Computed values

When an isolated sheet of InGaSeTe is calculated with rev-vdW-DF2, the formation energy is -0.3 eV per atom.
We ran PW91 on a sheet of PtSe2 and found that its calculated smallest direct gap is 1.537 eV.
When PdPtSi2 in Pmn21 (2 + 2 superlattice) is calculated with rSCAN (remark: doubtful: it includes the strain energy of another functional's geometry), the formation energy is -0.6 eV per atom.
When a sheet of InGaSe2 (two layers, turned 180°, Se over In) is calculated with PBE0@PBE, the calculated band gap is 2.3 eV.
We ran PBE on Li2Mg2BiAs in Pmm2 (3 + 3 superlattice) (remark: doubtful: it includes the strain energy of another functional's geometry) and found that its formation energy is -0.5 eV per atom.
When an isolated sheet of GaCBr is calculated with PBE+D3(BJ), the work function is 5.5 eV.
We ran PBE+D3(BJ) on an isolated sheet of GaS (two layers, turned 180°, S over Ga) and found that its electron affinity is 3.9 eV.
When B4N2AsP in R3m (1 + 1 superlattice) is calculated with PET-OMat-S (machine-learned potential), the shear modulus (Hill average) is 142.4 GPa, the Young's modulus (Hill average) is 342.8 GPa, the elastic constant C11 is 338.6 GPa, the elastic constant C12 is 108.7 GPa, the elastic constant C13 is 83.80 GPa and the elastic constant C33 is 532.0 GPa.
When Al2LaYO6 in R-3 (2 + 2 superlattice) is calculated with PBEsol, the volume is 10 Å³ per atom.
We ran SCAN on In2Ga2Sb3As in Cm (1 + 1 superlattice) (remark: doubtful: it includes the strain energy of another functional's geometry) and found that its formation energy is -0.2 eV per atom.
We ran r2SCAN on an isolated sheet of NbS2 and found that its density of states within about 0.2 eV of the Fermi level is 0.852 states/eV per atom.
In experiments on SrTiO3 (Pm-3m), the volume is 11.91 Å³/atom (diffraction). When cubic SrTiO3 in Pm-3m is calculated with PBEsol, the volume is 12 Å³ per atom.